Within EAM (force field), orthorhombic Co$_5$Fe$_3$ (Pmm2, no. 25) is found to have a bulk modulus of 155 GPa. Within GFN1-xTB (tight binding), trigonal C$_4$PbSi$_3$ (P3m1, no. 156) is found to have a bulk modulus of 175 GPa. rhombohedral AsGa$_4$PSb$_2$ (R3m, no. 160) was studied in SevenNet-l3i5 (machine-learned potential), where its bulk modulus equals 50 GPa. rhombohedral ordered Sc$_{0.8}$Al$_{0.2}$N (R-3m, no. 166) was studied in SevenNet-0+D3(BJ) (machine-learned potential), where its bulk modulus equals 239 GPa. Within MACE-MPA-0 (machine-learned potential), fluorite-type IrO$_2$ (remark: doubtful: the cell is unstable against strain in DFT) is found to have a bulk modulus of 312 GPa. orthorhombic AsIn$_6$P$_5$ (C222, no. 21) was studied in DFT-PBE, where its bulk modulus equals 58 GPa. Within PET-MAD-S 1.6 (machine-learned potential), orthorhombic GeHfSi (Fdd2, no. 43) is found to have a bulk modulus of 117 GPa. orthorhombic ordered TaSi$_{0.5}$Ge$_{0.5}$ (Pmm2, no. 25) was studied in DFT-PBE, where its bulk modulus equals 173 GPa. Within PET-OMat-S (machine-learned potential), orthorhombic CoFe$_6$Ni (Amm2, no. 38) is found to have a bulk modulus of 160 GPa. monoclinic AsGaInN (Cm, no. 8) was studied in DFT (LDA), where its bulk modulus equals 78 GPa. L12 Pd$_3$Ti was studied in DFT (LDA), where its bulk modulus equals 229 GPa. FeSi-type RuSi (P213) was studied in DFT-PBEsol, where its bulk modulus equals 231 GPa. Within PET-MAD-S 1.6 (machine-learned potential), rhombohedral Au$_6$CdSe$_6$Zr (R3, no. 146) is found to have a bulk modulus of 31 GPa. trigonal AlAs$_2$Ga$_2$P (P3m1, no. 156) was studied in PET-OMat-S (machine-learned potential), where its bulk modulus equals 66 GPa. tetragonal AsTa (I4$_1$md, no. 109) was studied in rev-vdW-DF2, where its bulk modulus equals 177 GPa. tetragonal Ag$_2$Cu$_7$Pd$_3$ (P-4m2, no. 115) was studied in PET-OMat-S (machine-learned potential), where its bulk modulus equals 137 GPa. MoP (I41md) was studied in DFT-PBEsol, where its bulk modulus equals 239 GPa. In experiments on MoP (WC-type hexagonal, P-6m2), the bulk modulus is 213 GPa (powder, 300 K, high-pressure synchrotron XRD). Within SevenNet-l3i5+D3(BJ) (machine-learned potential), Hf4S7Se (P3m1) is found to have a bulk modulus of 42 GPa. CdGa2O4 (I-4) was studied in DFT (r2SCAN), where its bulk modulus equals 84 GPa. Within DFT-PBEsol, Ag3SCl (R3) is found to have a bulk modulus of 60 GPa. Within DFT (r2SCAN), NaCl-type SSn is found to have a bulk modulus of 62 GPa. As measured, SSn (Pnma) has a bulk modulus of 36.6 GPa (synchrotron powder XRD under pressure). Within DFT-PBEsol, Cs2S3 (Cmc21) is found to have a bulk modulus of 13 GPa. Within DFT-PBE, trigonal ordered HgS$_{0.5}$Te$_{0.5}$ (P3m1, no. 156) is found to have a bulk modulus of 39 GPa. chalcopyrite As$_2$MgSi was studied in DFT-PBEsol, where its bulk modulus equals 63 GPa. rhombohedral O$_4$SrZn$_3$ (R-3m, no. 166) was studied in rigid-ion Morse (force field), where its bulk modulus equals 143 GPa. Within PET-OMAD-S (machine-learned potential), cubic ordered Al$_{0.25}$In$_{0.75}$N (Pm-3m, no. 221) is found to have a bulk modulus of 190 GPa. tetragonal ordered Mg$_{0.75}$Zn$_{0.25}$Se (P4/mmm, no. 123) was studied in DFT (LDA), where its bulk modulus equals 73 GPa. orthorhombic AlB$_4$Ta (Pmmm, no. 47) was studied in DFT-PBE, where its bulk modulus equals 243 GPa. monoclinic C$_{11}$Si (Cm, no. 8) was studied in PET-OMat-S (machine-learned potential), where its bulk modulus equals 352 GPa. Within PET-OMat-S (machine-learned potential), rhombohedral Ni$_4$Ta$_3$ (R-3, no. 148) is found to have a bulk modulus of 210 GPa. monoclinic CoCuFe$_2$ (P2/m, no. 10) was studied in EAM (force field), where its bulk modulus equals 139 GPa. trigonal ordered ZnSe$_{0.5}$Te$_{0.5}$ (P3m1, no. 156) was studied in DFT-PBEsol, where its bulk modulus equals 56 GPa.